* Cd1 Mg1 S2 (space group No. 156): PBEsol (remark: without LO-TO splitting) top zone-centre optical mode 328 cm-1
* Cd1 Te2 Zn1 (space group No. 115): PBEsol electron band mass 0.07 m₀
* tetragonal lead tungsten oxide: PBEsol unit cell dimension a 5.465 angstrom, c-axis lattice parameter 11.91 angstrom, mass per unit volume 8.499 g/cc, mean nearest-neighbour (NN) spacing 1.932 angstrom [observed: a = 5.459, c = 12.042 Å (scheelite, single crystal, x-ray diffraction), density 8.411 g/cm³ (stolzite, tetragonal, X-ray)]
* VNbN2 (space group P-6m2): PBEsol ρλ perpendicular to the c-axis 20.02 10⁻¹⁶ Ω m², ρλ figure of merit for c-axis transport 15.47 10⁻¹⁶ Ω m²
* Pt3 Zn1 (space group No. 221), same cell size and shape as Pt3Sn: PBE electronic density of states near the Fermi level (within about 0.2 eV) 1.054 states/eV per atom, average band velocity magnitude at E_F 3.783 10⁵ m/s
* wurtzite ZnSe (space group P63mc): PBEsol elastic constant C33 124.8 GPa, elastic constant C44 23.29 GPa, polycrystalline Poisson's ratio ν (Hill average) 0.314, longitudinal sound speed in the polycrystalline material 4.379 km s⁻¹, aggregate shear-wave velocity V_S 2.281 km s⁻¹, Debye temperature Θ_D from the average sound velocity 269.9 K [observed: ZnSe (F-43m): longitudinal speed of sound 4.58 km/s, transverse speed of sound 2.46 km/s, Debye temperature 278.5 K (from elastic constants, ultrasonic elastic constants at low temperature); ZnSe (sphalerite, F-43m): Poisson's ratio 0.28 (CVD material)]
* Hf1 N4 Ti1 Zr2 (space group No. 123): PBE calculated band-gap energy 0.00 eV
* Al1 Cu1 (space group No. 194), same cell size and shape as SnCu: PW91 electronic density of states near the Fermi level (within about 0.2 eV) 0.517 states/eV per atom, average band velocity magnitude at E_F 9.025 10⁵ m/s
* C2 Si1 Zr1 (space group No. 156): MACE-MPA-0 (machine-learned potential) elastic constant C44 12.96 GPa, polycrystalline Poisson's ratio ν (Hill average) 0.409, longitudinal sound speed in the polycrystalline material 6.431 km s⁻¹, aggregate shear-wave velocity V_S 2.528 km s⁻¹, Debye temperature Θ_D from the average sound velocity 358.8 K
* ScGaN2 (space group R-3m), +1% biaxial strain in the (0001) plane: PBEsol elastic constant C33 406.3 GPa, elastic constant C44 82.27 GPa, elastic strain energy 3.146 meV atom⁻¹, average in-plane normal stress (+ tensile, − compressive) 4.961 GPa, polycrystalline Poisson's ratio ν (Hill average) 0.297, longitudinal sound speed in the polycrystalline material 7.656 km s⁻¹
* ZrTiN2 (space group P4/mmm): PET-OMAD-S (machine-learned potential) B_0 256 GPa
* marcasite-type iron diselenide (space group No. 58), uniaxial strain ∥ [001]: +2%, transverse dimensions constant: LDA elastic strain energy 5.002 meV atom⁻¹, longitudinal stress in uniaxial tension (+) or compression (−) 5.360 GPa